1. Cd2 Mg1 O5 Zn2 (space group C222_1, orthorhombic): PBEsol formation energy -1.5 eV/atom
2. TiMoReS6 (space group P3m1): LAK (remark: doubtful: it includes the strain energy of another functional's geometry) formation energy -0.9 eV/atom
3. Cs1 Pd1 Rb1 Si2 (space group P3m1, trigonal): LDA formation energy 0.0 eV/atom
4. C7 Cl5 N1 (space group Pc, monoclinic): r²SCAN+D3(BJ) formation energy 0.1 eV/atom
5. Co3 Cu1 (space group Pmmn, orthorhombic): MS-B86bl (remark: doubtful: it includes the strain energy of another functional's geometry) formation energy 0.1 eV/atom
6. AuInS2 (space group P42/m): r2SCAN formation energy -0.5 eV/atom
7. Cu2NiSn (space group R3m): HSE06 formation energy -0.1 eV/atom [experiment: Cu2NiSn (alloy, Fm-3m): formation enthalpy = -56.39 kJ/mol, or -0.1461 eV/atom (298 K, tin solution drop calorimetry)]
8. As1 S1 Sb1 Te2 (space group Cm, monoclinic): PBEsol formation energy 0.0 eV/atom